Calculated properties

compound  space group  system  theory  remark  result  experiment
Ca3Pt2Ni7  R-3m  -  DFT-PBEsol  -  DOS near E_F (about ±0.4 eV) 1.050 states/eV per atom; DOS spin polarization near E_F -18.33 %; maximum site-projected spin moment 0.303 μ_B  -
Ac2ZnMnO6  C2/m  neutral Mn-on-Ac antisite, 30-atom cell  DFT-PBEsol  -  total spin magnetic moment of the cell 13 μ_B; maximum site-projected spin moment 3.296 μ_B  -
ordered Mg0.5Cd0.5S0.5Se0.5  Cm  -  HISS  -  calculated direct gap E_g,dir 3.035 eV; directionally averaged hole effective mass (harmonic mean) 0.535 m0  -
3R-YCuO2  -  -  OFR2  -  calculated largest spacing between adjacent energy levels near the Fermi level 2.744 eV; calculated energy gap between occupied and unoccupied states 2.744 eV  YCuO2 (phase not stated): optical gap = 3.5 eV
Rh2CuAgAl8  P-1  neutral Cu antisite on the Al site (site 2 of 4), 24-atom cell  DFT-PBEsol  -  DOS near E_F (about ±0.4 eV) 0.252 states/eV per atom  -
La2AgSi  P21/m  -  DFT (LDA)  -  DOS near E_F (about ±0.2 eV) 1.074 states/eV per atom  -
RuCo3  P-3m1  (10-10) surface, 4.4 Å film  DFT-PBEsol  -  magnetization M 1.26 μB per atom  -
BaSc2O4  I41/amd  Sc-site Lu, 1 in 8  DFT-r2SCAN  -  a 6.709 Å; unit-cell edge length c 9.478 Å; average of the 6 shortest interatomic distances from the doping site 2.245 Å; atomic volume change ΔΩ/Ω_0 1.348 %  -
Ta5Mn4Rh  P4/mmm  (110) surface, 8.5 Å film  DFT-r2SCAN  -  work function 4.64 eV  -
Y2GaSi2  P4/mbm  Ga-site Cu, 1 in 6  DFT-PBEsol  doubtful  substitutional energy 0.16 eV  -
MoIr  -  (110) film, about 10 Å thick ({100} on the underlying cubic axes), with Cu for the outermost Ir  DFT-PBEsol  -  DOS near E_F (about ±0.2 eV) 0.949 states/eV per atom  -
Na2UI6  R-3  sheet, 2 layers  r2SCAN+SOC  -  maximum site-projected spin moment 2.113 μ_B; maximum absolute local orbital moment 1.005 μ_B  -
InSbSe3  Pnma  (1 0 0) surface, 5.0 Å film  DFT (LDA)  -  calculated direct gap E_g,dir 0.408 eV  bulk InSbSe3 (Pnma): band gap = 0.92 eV (optical measurement)
NbVGe2Sb2  P4mm  -  DFT-r2SCAN  -  calculated band gap 0.00 eV  -
Co4PtNi15  P4/mmm  Co-site Pd (site 2 of 2), 12.5% Pd  DFT-r2SCAN  -  DOS near E_F (about ±0.4 eV) 1.052 states/eV per atom; DOS spin polarization near E_F -73.06 %; total spin magnetic moment of the cell 36.98 μ_B; maximum site-projected spin moment 2.070 μ_B  -
FeAg3F7  Cmmm  F-site Br (2-fold site), 3.57% Br  PBEsol+DMFT  not the ground state  largest persistent d-electron local moment in the paramagnet 4.828 μ_B; maximum instantaneous local moment of a d shell 4.844 μ_B  -